{"compound": "wurtzite MgSe", "system": "biaxial ε∥ = -1%, (0001) plane", "method": "LDA", "volume [Å³/atom]": 25.6}
{"compound": "LaNi₂Si₂", "space_group": "I4/mmm", "method": "HSE12s", "density of states within about 0.4 eV of the Fermi level [states/eV per atom]": 0.516}
{"compound": "Li₂O", "space_group": "Fm-3m", "system": "+1.5% axial strain in the [111] direction", "method": "PBEsol", "lowest optical phonon at the zone centre (negative if imaginary) [cm⁻¹]": 424.1, "mean lattice thermal conductivity at 300 K [W/(m K)]": 19.25}
{"compound": "GeMnZn", "space_group": "P4/nmm", "method": "optB88-vdW", "remark": "not the ground state", "calculated band gap [eV]": 0.00}
{"compound": "CsH₄TlZn", "space_group": "I4mm", "method": "r²SCAN", "volume [Å³/atom]": 17.2}
{"compound": "TiAlCu2", "space_group": "P4/nmm", "system": "on the lattice of TiNiCu2", "method": "LDA", "density of states within about 0.2 eV of the Fermi level [states/eV per atom]": 0.537}
{"compound": "Cd₃S₅SeZn₃", "space_group": "P3m1", "method": "PBEsol", "remark": "without LO-TO splitting", "top optical phonon [cm-1]": 334}
{"compound": "Rb3CuI2", "space_group": "Immm", "system": "+0.5% biaxial strain in the (001) plane", "method": "HSE06", "lowest optical phonon at the zone centre (negative if imaginary) [cm⁻¹]": 36.85}
{"compound": "2H-MoTe₂", "system": "biaxial ε∥ = -1%, (0001) plane", "method": "PBEsol on HSE06 bands + SOC", "remark": "doubtful", "electron mobility at 300 K (mean over directions) [cm²/(V s)]": 167.9, "electron mobility at 300 K (in the strained plane, on average) [cm²/(V s)]": 162.0, "electron mobility at 300 K (normal to the strained plane) [cm²/(V s)]": 179.7}
{"compound": "Cu2ZnSnS4", "space_group": "P-42m", "method": "r²SCAN", "volume [Å³/atom]": 19.8, "lab value": "Cu2ZnSnS4 (I-4): volume 20.02 Å³/atom (293 K, diffraction)"}
{"compound": "GeV", "space_group": "P2₁3", "method": "r²SCAN-L", "density of states within about 0.2 eV of the Fermi level [states/eV per atom]": 0.532}
{"compound": "Ca₂Co₃Pt", "space_group": "R-3m", "method": "PBEsol", "volume [Å³/atom]": 15.7}
{"compound": "In₂MgP₂", "space_group": "P6₃/mmc", "method": "PBEsol", "energy of formation [eV/atom]": -0.29}
{"compound": "K2PdCl4", "space_group": "P4/mmm", "method": "PBEsol", "remark": "without LO-TO splitting", "top optical phonon [cm-1]": 335, "lab value": "highest zone-centre phonon 332 cm⁻¹ (powder, far-infrared spectrum)"}
{"compound": "LaMn2Ge2N", "space_group": "Cmmm", "system": "-1% biaxial strain in the (001) plane", "method": "PBEsol", "net moment [μB/atom]": 0.00}
{"compound": "C₆HfSi₂Ti₃", "space_group": "P3m1", "system": "biaxial ε∥ = +0.75%, (0001) plane", "method": "r²SCAN", "volume [Å³/atom]": 12.7}